Calculations on orthorhombic AlAs3In2 (C2221) with PET-OMAD-S (machine-learned potential) yield a volume of 26 Å³/atom.
Calculations on triclinic Mo13W2 (P-1) with r2SCAN yield a volume of 16 Å³/atom.
With MACE-MPA-0 (machine-learned potential), we obtain for IrRu3O8 (R-3) a volume of 10 Å³/atom.
With PBEsol, we obtain for hexagonal AuInZr (P63mc) a volume of 20 Å³/atom.
With PBEsol, we obtain for tetragonal CaCu4Ni2 (I4/mmm) a volume of 13 Å³/atom.
With r2SCAN, we obtain for tetragonal Ge4Nb4TaTi (P4/m) a volume of 17 Å³/atom.
With r2SCAN, we obtain for tetragonal C5Ta3Zr2 (I4/mmm) a volume of 12 Å³/atom.
Calculations on triclinic Au2BaS3SeSn (P1) with PET-OMat-S (machine-learned potential) yield a volume of 28 Å³/atom.
Calculations on rutile germanium dioxide (P42/mnm) with MACE-MPA-0 (machine-learned potential) yield a volume of 10 Å³/atom. Measurements on GeO2 (P42/mnm) find a volume of 9.21 Å³/atom (diffraction).
With SevenNet-0 (machine-learned potential), we obtain for orthorhombic Cu4Ge4Y3 (Immm) a volume of 18 Å³/atom.
With HSE06, we obtain for trigonal Ag2NaSe2Tl (P-3m1) a volume of 25 Å³/atom.
With PBEsol, we obtain for rhombohedral Bi4BrI3Pb8 (R-3m) a volume of 35 Å³/atom.
Calculations on BaSrMgPd (R3m) with MACE-MPA-0 (machine-learned potential) yield a volume of 38 Å³/atom.
With PBEsol, we obtain for Hf3Cr3AsP2 (P-62m) a volume of 14 Å³/atom.
With r2SCAN, we obtain for rhombohedral CoNi2Sr (R-3m) a volume of 19 Å³/atom.
With PET-OMat-S (machine-learned potential), we obtain for orthorhombic S4SnTi (Imma) a volume of 22 Å³/atom.
With MACE-MPA-0 (machine-learned potential), we obtain for tetragonal Ag5In4PdSc2 (I4mm) (remark: doubtful: it relaxed to a cell whose proportions differ from the given one's by over 8%) a volume of 20 Å³/atom.
With PBEsol, we obtain for orthorhombic Cr2V3W3 (Fmmm) a volume of 14 Å³/atom.
With rev-vdW-DF2, we obtain for triclinic O8PbSn5 (P-1) a volume of 17 Å³/atom.
Calculations on orthorhombic Ca2LaRh (Cmcm) with PBEsol yield a volume of 30 Å³/atom.
With r2SCAN+D3(BJ), we obtain for CuAgAl2Te4 (I-4) a volume of 28 Å³/atom.
With r2SCAN, we obtain for Ba2PtCu (R3m) a volume of 37 Å³/atom.
With SevenNet-l3i5 (machine-learned potential), we obtain for tetragonal CdO4Zn3 (I-42m) a volume of 13 Å³/atom.
Calculations on Rh2O3(II)-type indium oxide with SevenNet-0 (machine-learned potential) yield a volume of 13 Å³/atom. In experiments on In2O3 (R-3c), the volume is 12.61 Å³/atom (diffraction).
With r2SCAN, we obtain for orthorhombic Ca2GeS4 (Fddd) a volume of 25 Å³/atom.
Calculations on Au2Cu2AlIn3Te8 (C2) with PET-OMat-S (machine-learned potential) yield a volume of 32 Å³/atom.
Calculations on rhombohedral F6PdSr (R-3m) with SevenNet-l3i5 (machine-learned potential) yield a volume of 14 Å³/atom.
With r2SCAN, we obtain for Al2SiTe (I-42d) a volume of 26 Å³/atom.
With r2SCAN, we obtain for hexagonal LaMgZn (P-62m) a volume of 25 Å³/atom.
Calculations on cubic CrCs2F6Na (Fm-3m) with r2SCAN+rVV10 yield a volume of 16 Å³/atom. Measurements on CrCs2F6Na (R-3m) find a volume of 16.88 Å³/atom (diffraction).
Calculations on monoclinic Cd4SSe2SnTe2 (C2/m) with r2SCAN yield a volume of 25 Å³/atom.
Calculations on monoclinic AgBaBiSe3 (P21/m) with PBEsol yield a volume of 28 Å³/atom.